First-principles data

CoNiZnSi (F-43m); r2SCAN meta-GGA; computed band gap 0.00 eV
ordered In₀.₅Ga₀.₅Sn (P4/mmm, no. 123); r2SCAN+D3(BJ) (remark: doubtful: it relaxed to a cell whose proportions differ from the given one's by over 8%); computed band gap 0.00 eV
CdCN₂ (I4̄2d, no. 122); HISS; computed band gap 4.49 eV
gray antimony (Sb), +1% (112̄0) biaxial strain; DFT-LDA; computed band gap 0.00 eV [lab value: unstrained Sb (amorphous): band gap 0.1 eV]
ordered Pb₂CdS₁.₅Se₁.₅ (C2/m, no. 12); TASK; computed band gap 1.37 eV
ordered In₀.₅Al₀.₂₅Ga₀.₂₅P₀.₅Sb₀.₅ (Cm, no. 8), (010) in-plane biaxial strain of -2.4%, no out-of-plane cell relaxation; DFT (PBEsol); computed band gap 0.63 eV
Ni₉CuAg₂ (C2/m, no. 12); HSEsol (remark: doubtful: the cell isn't fully relaxed); computed band gap 0.00 eV
TiRuRhMg (F4̄3m, no. 216); r2SCAN meta-GGA; computed band gap 0.00 eV
La₂MnFeO₆ (R3̄, no. 148); optB88-vdW+SOC; computed band gap 0.00 eV
Rh₂PtAl₃ (P4/mmm, no. 123), with the lattice vectors of Rh₂CuAl₃; HSE06 hybrid DFT; computed band gap 0.00 eV
ordered Ga₀.₄Al₀.₆N (I4/mmm, no. 139), under 6 GPa; PBE0; computed band gap 4.30 eV [lab value: Ga0.4Al0.6N (alloy, wurtzite, P63mc): band gap 4.72 eV (film, 295 K, optical transmission)]
RbVOBr₄ (C2, no. 5); HSE06 hybrid DFT; computed band gap 1.91 eV
KLa₂NbO₆ (C2/m, no. 12), -1.5% (010) biaxial strain; GW (G₀W₀@HSE06); computed band gap 5.84 eV
Ru₂NiGa (P4/mmm, no. 123); DFT (PBEsol); computed band gap 0.00 eV
ordered CdMnSe₀.₅Te₁.₅ (P3m1, no. 156); DFT-LDA (remark: not the ground state); computed band gap 0.16 eV
Pt, [111] axis strained uniaxially by +2%; HSE06 hybrid DFT; computed band gap 0.00 eV [lab value: unstrained Pt (Fm-3m): band gap 0 eV (a metal, no gap)]